{"formula": "MgSnSiO5", "sg": "Amm2", "case": "+1.6% uniaxial strain along [001]", "xc": "r2SCAN", "remark": "doubtful", "orientationally averaged effective hole mass (harmonic average) [m_e]": 2.775}
{"formula": "monoclinic Al3B5As8", "sg": "#6", "xc": "rev-vdW-DF2", "average distance from the As site to its first coordination shell [Å]": 2.150}
{"formula": "orthorhombic Pb3TeO6", "sg": "#63", "xc": "rev-vdW-DF2", "enthalpy of formation [eV per atom]": -1.1}
{"formula": "trigonal GeSi5", "sg": "#156", "xc": "LDA", "lowest zone-center optical phonon frequency (negative if imaginary) [cm-1]": 60.18}
{"formula": "trigonal ZnCdTe2", "sg": "#156", "case": "+1.5% isotropic strain within the (0001) plane", "xc": "PET-OMAD-S (machine-learned potential)", "remark": "without LO-TO splitting", "highest-frequency Γ mode without LO–TO splitting [cm-1]": 172}
{"formula": "rock-salt vanadium nitride", "xc": "LDA", "C44 [GPa]": 132.3, "Hill-averaged Poisson ratio": 0.287, "aggregate compressional wave velocity VP [km/s]": 9.692, "transverse wave speed cT in a polycrystalline solid [km/s]": 5.299, "ΘD (elastic) [K]": 867.5, "experiment": "Debye temperature 420 K (B1, calorimetric, computed per mole of metal atoms, not per mole of all atoms, low-temperature specific heat); VN (Fm-3m): Poisson's ratio 0.256 (film, VRH average of measured elastic constants); VN (cubic, Fm-3m): C44 138 GPa (epitaxial single-crystal film on MgO(001), 1.2 um thick, SAW velocity directional variation)"}
{"formula": "SrCaCd4Bi4", "sg": "P2/m", "case": "+1.5% biaxial strain in the (001) plane", "xc": "PBEsol", "E_strain [meV atom⁻¹]": 2.276, "half-trace of the in-plane stress tensor (compression negative) [GPa]": 0.904}
{"formula": "tetragonal PbOS", "sg": "#129", "xc": "LDA", "lowest zone-center optical phonon frequency (negative if imaginary) [cm-1]": -152.6}
{"formula": "tetragonal Sn2Re5ScC2", "sg": "#139", "xc": "LDA", "DOS within ~0.2 eV of EF [states/eV per atom]": 0.879}
{"formula": "CsGeI3", "sg": "Pm-3m", "case": "on the lattice of CsSnI3", "xc": "PBEsol", "theoretical band gap Eg [eV]": 0.8, "experiment": "unstrained CsGeI3 (phase not stated): band gap 1.6 eV (approximate value)"}
{"formula": "tetragonal Pb2SSe", "sg": "#123", "xc": "PBE", "total energy with respect to the R3m structure [meV atom⁻¹]": -171.0}
{"formula": "orthorhombic Al3B3N5As", "sg": "#38", "xc": "r2SCAN", "enthalpy of formation [eV per atom]": -0.4}
{"formula": "tetragonal In2PAs", "sg": "#115", "case": "-0.5% isotropic strain within the (001) plane", "xc": "PBEsol", "E_strain [meV atom⁻¹]": 0.455, "half-trace of the in-plane stress tensor (compression negative) [GPa]": -0.419}
{"formula": "monoclinic Ni3PtGeSi3", "sg": "#6", "xc": "MACE-MPA-0 (machine-learned potential)", "K0 [GPa]": 158}
{"formula": "ZrTaCN", "sg": "P4/mmm", "xc": "MACE-MPA-0 (machine-learned potential)", "K0 [GPa]": 321}
{"formula": "orthorhombic WTaO5", "sg": "#38", "case": "+3% isotropic strain within the (100) plane", "xc": "PBEsol", "lattice constant a [Å]": 3.820, "length of lattice vector b [Å]": 3.934, "c-axis lattice parameter [Å]": 13.32, "mass per unit volume [g cm⁻³]": 7.383, "mean distance to the closest neighbouring atom [Å]": 1.949, "shortest O–neighbor distance in the first coordination shell [Å]": 1.910}
{"formula": "MoWO4", "case": "atomically thin sheet", "xc": "LDA", "electron affinity [eV]": 6.0}
{"formula": "Heusler InPd2Sc", "xc": "PBE", "K0 [GPa]": 119}
{"formula": "tetragonal GaScN2", "sg": "#123", "case": "uniaxial [110] strain of +0.8%", "xc": "PBE", "lattice constant a [Å]": 3.125, "c-axis lattice parameter [Å]": 4.433, "mass per unit volume [g cm⁻³]": 5.473, "mean distance to the closest neighbouring atom [Å]": 2.199, "shortest Sc–neighbor distance in the first coordination shell [Å]": 2.199, "maximum distance from Sc to its first-shell neighbors [Å]": 2.221}
{"formula": "tetragonal Cd2SeTe", "sg": "#129", "case": "starting structure Pmn2_1", "xc": "LDA", "remark": "doubtful: it includes the strain energy of another functional's geometry", "total energy with respect to the P4/nmm structure [meV atom⁻¹]": 0.15}
{"formula": "TlGaSeTe", "case": "sheet", "xc": "PBEsol", "remark": "doubtful", "WF [eV]": 4.5}
{"formula": "monoclinic BaSeS", "sg": "#9", "xc": "PBEsol", "enthalpy of formation [eV per atom]": -1.4}
{"formula": "NbMo2", "sg": "P-3m1", "case": "+2.4% biaxial strain in the (0001) plane", "xc": "r2SCAN", "ε⊥ (normal to the (0001) plane) [%]": -2.522}
{"formula": "orthorhombic AuRbSe", "sg": "#63", "case": "+2.4% isotropic strain within the (100) plane", "xc": "PBEsol", "theoretical band gap Eg [eV]": 1.6}